{"formula": "Hf3Sr2BaO9", "sg": "P4/mmm, no. 123", "case": "Ta replacing Hf (site 1 of 2), 1-in-6 replacement", "xc": "r2SCAN", "a [angstrom]": 4.120, "c [angstrom]": 12.38, "average bond length at the dopant site (6 nearest neighbors) [angstrom]": 2.020, "relative variation of the volume per atom [%]": -1.068}
{"formula": "Ti5Ge3O", "sg": "P63/mcm, no. 193", "xc": "r2SCAN", "a [angstrom]": 7.499, "c [angstrom]": 5.211}
{"formula": "Lu2CCl2", "sg": "C2/m", "xc": "rev-vdW-DF2", "a [angstrom]": 6.202, "lattice constant b [angstrom]": 3.581, "c [angstrom]": 9.282, "crystal density [g/cm^3]": 7.154, "mean nearest-neighbor separation [angstrom]": 2.540, "avg. distance from C to its 6 NNs [angstrom]": 2.438}
{"formula": "GeSi7", "sg": "R-3m, no. 166", "case": "As replacing Ge, biaxially strained by +0.8% in the (0001) plane ({111} in cubic notation), 14.3% replaced by arsenic", "xc": "PBEsol", "a [angstrom]": 4.953, "c [angstrom]": 24.83, "average bond length at the dopant site (6 nearest neighbors) [angstrom]": 2.577, "relative variation of the volume per atom [%]": 0.188}
{"formula": "RbBS2", "case": "(11-20)-oriented film, thickness t ≈ 8 Å", "xc": "PBEsol", "a [angstrom]": 8.892, "lattice constant b [angstrom]": 9.610, "mean nearest-neighbor separation [angstrom]": 2.147, "z_max − z_min of the atomic positions [angstrom]": 6.561}
{"formula": "Bi9La2Sr", "sg": "P4/mmm, no. 123", "xc": "r2SCAN", "a [angstrom]": 4.900, "c [angstrom]": 15.87}
{"formula": "Ag3Au12Cr", "sg": "P4/mmm, no. 123", "xc": "PBEsol", "a [angstrom]": 4.102, "c [angstrom]": 15.95}
{"formula": "Ga3Al2P4As", "sg": "Cm, no. 8", "xc": "r2SCAN", "a [angstrom]": 6.737, "lattice constant b [angstrom]": 3.891, "c [angstrom]": 16.04, "crystal density [g/cm^3]": 3.686, "mean nearest-neighbor separation [angstrom]": 2.370, "avg. distance from Ga to its 4 NNs [angstrom]": 2.379}
{"formula": "Mg5In", "sg": "Cmmm", "xc": "r2SCAN", "a [angstrom]": 4.477, "lattice constant b [angstrom]": 13.42, "c [angstrom]": 4.474}
{"formula": "Ru7Ge2Si5", "sg": "P4/mmm, no. 123", "case": "Al replacing Si (site 2 of 3), 20% Al-doped", "xc": "r2SCAN", "a [angstrom]": 2.943, "c [angstrom]": 20.71, "average bond length at the dopant site (8 nearest neighbors) [angstrom]": 2.600, "relative variation of the volume per atom [%]": 0.651}
{"formula": "D019 Ir3W", "expt.": "a = 5.499, c = 4.394 Å (powder, time-of-flight neutron diffraction)", "xc": "r2SCAN", "a [angstrom]": 5.508, "c [angstrom]": 4.398, "crystal density [g/cm^3]": 21.86, "mean nearest-neighbor separation [angstrom]": 2.713, "minimum atomic pair distance r_min [angstrom]": 2.712}
{"formula": "Sn2Pb8Se5Te5", "sg": "P1, no. 1", "xc": "PBEsol", "a [angstrom]": 4.412, "lattice constant b [angstrom]": 7.644, "c [angstrom]": 18.20}
{"formula": "Ga4AuPt3Sr2", "sg": "C222, no. 21", "xc": "r2SCAN", "a [angstrom]": 6.318, "lattice constant b [angstrom]": 6.446, "c [angstrom]": 9.930}
{"formula": "cubic Laves phase Co2Y", "sg": "Fd-3m, no. 227", "case": "Zr replacing Y, 1-in-8 replacement", "xc": "r2SCAN", "a [angstrom]": 7.139, "average bond length at the dopant site (16 nearest neighbors) [angstrom]": 2.958, "relative variation of the volume per atom [%]": -1.476}
{"formula": "CoCuIn2", "sg": "P6/mmm", "xc": "r2SCAN", "a [angstrom]": 5.251, "c [angstrom]": 9.014}
{"formula": "scheelite-type hafnium germanate", "expt.": "a = 4.85, c = 10.5 Å (scheelite)", "xc": "r2SCAN", "a [angstrom]": 4.854, "c [angstrom]": 10.52}